{"compound": "Si (silicon)", "method": "LDA", "atomic volume [A^3/atom]": 19.7, "lab value": "volume 20.02 Å³/atom (diffraction)"}
{"compound": "zinc-blende GaP", "space_group": "F-43m", "system": "-2.4% biaxial strain in the (001) plane", "method": "PBE0@PBE", "calculated smallest valence-to-conduction band gap at the same k-point [eV]": 3.633, "lab value": "unstrained GaP (F-43m): smallest direct gap 2.88 eV"}
{"compound": "CdHgTe2", "space_group": "R3m, No. 160", "method": "PBEsol", "calculated energy band gap [eV]": 0.00}
{"compound": "Rb4I3Cl", "space_group": "Pm-3m, No. 221", "method": "PET-OMAD-S (machine-learned potential)", "atomic volume [A^3/atom]": 45.7}
{"compound": "zincblende cadmium selenide", "space_group": "F-43m, No. 216", "method": "SCAN", "atomic volume [A^3/atom]": 28.6, "lab value": "CdSe (P63mc): volume 28.05 Å³/atom (diffraction)"}
{"compound": "F2Pb", "space_group": "Fm-3m, No. 225", "method": "PBEsol", "VRH Poisson's ratio": 0.359, "isotropic aggregate V_P [km s⁻¹]": 3.710, "polycrystalline transverse sound velocity [km s⁻¹]": 1.741, "Debye characteristic temperature from elastic data [K]": 226.7, "lab value": "Poisson's ratio 0.333 (fluorite, 300 K, Hill average of single-crystal elastic constants, ultrasonic pulse), longitudinal speed of sound 3.43 km/s (fluorite, polycrystal), transverse speed of sound 1.717 km/s (fluorite, single crystal, 300 K, Hill average of single-crystal constants, ultrasonic pulse), Debye temperature 218.8 K (fluorite, 298 K, from elastic constants, from room-temperature elastic constants, Hill average, resonance)"}
{"compound": "zinc-blende GaSb", "space_group": "F-43m", "system": "+1.5% uniaxial strain along [111]", "method": "PBEsol", "atomic volume [A^3/atom]": 28.8}
{"compound": "Li2PdSb", "space_group": "F-43m, No. 216", "method": "PBEsol", "remark": "without LO-TO splitting", "top zone-centre optical mode [cm⁻¹]": 367}
{"compound": "hcp cadmium", "method": "r2SCAN", "atomic volume [A^3/atom]": 21.8, "lab value": "volume 21.59 Å³/atom (diffraction)"}
{"compound": "BaPb3F8", "space_group": "Pm-3m, No. 221", "method": "PET-OMAD-S (machine-learned potential)", "bulk modulus B [GPa]": 75}
{"compound": "TaSiC2", "space_group": "R3m", "method": "r2SCAN", "density [g cm⁻³]": 7.890, "average nearest-neighbour interatomic distance [Å]": 1.960, "unit cell dimension a [Å]": 3.201, "unit cell dimension c [Å]": 16.58, "average distance from the Ta site to its 4 nearest neighbors [Å]": 2.077}
{"compound": "AlB2As3", "space_group": "I-4m2, No. 119", "method": "PBE", "atomic volume [A^3/atom]": 17.0}
{"compound": "NbTi3N4", "space_group": "P4/mmm, No. 123", "system": "on the lattice of HfTi3N4", "method": "r2SCAN", "DOS near E_F (about ±0.2 eV) [states/eV per atom]": 0.428}
{"compound": "ZnCdS2", "space_group": "P-4m2, No. 115", "method": "PBEsol", "polycrystalline transverse sound velocity [km s⁻¹]": 2.286, "Debye characteristic temperature from elastic data [K]": 273.8}
{"compound": "B2NP", "space_group": "P3m1, No. 156", "system": "-1.5% biaxial strain in the (0001) plane", "method": "PBE", "atomic volume [A^3/atom]": 8.6}
{"compound": "rock-salt ZnO", "space_group": "Fm-3m", "method": "GW (G₀W₀@PBE)", "calculated energy band gap [eV]": 2.40, "lab value": "ZnO (phase not stated): band gap 3.37 eV (direct, bulk, approximate)"}